Task: estimate the r2SCAN meta-GGA result for Sn2(AsO4)(PO4)(OH)2·2H2O (P1).
Answer: volume per atom 10.3 A^3/atom

Q: What does G0W0 with spin-orbit coupling give for W3Te2Se4 (#8)?
A: The theoretical band gap Eg is 1.11 eV.

Task: estimate the r2SCAN meta-GGA result for Ca4IrO6 (R-3c) (remark: the magnetic order is undecided).
Answer: net magnetization 0.09 μB/atom

Task: estimate the r2SCAN meta-GGA result for Ca3MgBi2I2 (Cc).
Answer: formation energy per atom -1.20 eV per atom

Q: What does RPBE give for FeAlCrO4 (001) (#91)?
A: The ΔE_ads of undissociated CO2 at the RPBE level is -0.08 eV.

Task: estimate the RPBE result for Zr3Ni5Pd4 (001) (#12).
Answer: energy of hydrogen adsorption with the revised Perdew–Burke–Ernzerhof (RPBE) functional -0.65 eV, CO adsorption energy (RPBE) -1.47 eV and RPBE-calculated ΔE_ads(H) − ΔE_ads(CO) 0.83 eV

Q: What does the study of a defect (r2SCAN, along one configuration coordinate) give for a substitutional Ni impurity at the Cu site in ordered RbCuTe0.5S0.5 (#11)?
A: The acceptor emission bandwidth at RT is 0.23 eV.

Task: estimate the r2SCAN meta-GGA result for In6W2TeO18 (30-32) (#150).
Answer: surface energy per unit area 1.21 J/m2

Task: estimate the r2SCAN meta-GGA result for Ca3LaFe8As8 (001) (#123).
Answer: r2SCAN-calculated hydrogen adsorption energy ΔE_H 0.65 eV, ΔE_CO* (r2SCAN) -0.51 eV and atomic hydrogen adsorption energy minus CO adsorption energy from the r²SCAN meta-GGA 1.17 eV

Task: estimate the r2SCAN+rVV10 result for CuInTe2 (#26).
Answer: volume per atom 29.8 A^3/atom
In the lab, CuInTe2 (I-42d) shows a volume of 29.33 Å³/atom (diffraction).

Q: What does r2SCAN meta-GGA give for LuPaO4 (R-3m)?
A: The net magnetization is 0.00 μB/atom.

Q: What does PBEsol against the same structure relaxed again give for α-TiO (C2/m) (compare: structure)?
A: The E − E_ref (PBEsol, ref: lower-energy structure in the trial report) is 62 meV per atom.